First-principles data

1. AlTaY [No. 129]: PBEsol density of states within about 0.2 eV of the Fermi level 0.859 states/eV per atom, elastic constant C11 102.2 GPa, elastic constant C12 104.9 GPa, elastic constant C13 57.53 GPa, elastic constant C33 141.7 GPa, elastic constant C44 42.72 GPa
2. NiCuRu2 [No. 99]: SCAN density of states within about 0.2 eV of the Fermi level 1.028 states/eV per atom, mean Fermi velocity 3.618 10⁵ m/s
3. InZnCa [No. 139]: r2SCAN density of states within about 0.2 eV of the Fermi level 0.423 states/eV per atom, Drude plasma energy (mean over directions) 4.523 eV, Drude plasma energy (in the basal plane) 4.931 eV, Drude plasma energy (along c) 3.570 eV, resistivity times mean free path, ρλ (mean over directions) 18.10 10⁻¹⁶ Ω m², resistivity times mean free path, ρλ (in the basal plane) 15.97 10⁻¹⁶ Ω m²
4. L10 FeNi [No. 123], -1.5% uniaxial deformation along [100]: r2SCAN+SOC density of states within about 0.2 eV of the Fermi level 0.609 states/eV per atom, largest spin moment on one atom 2.901 μB, largest orbital moment on one atom, in size 0.046 μB [expt.: unstrained FeNi (alloy, Fm-3m): ordered moment = 2.6 μB (for Fe, neutron diffuse scattering)]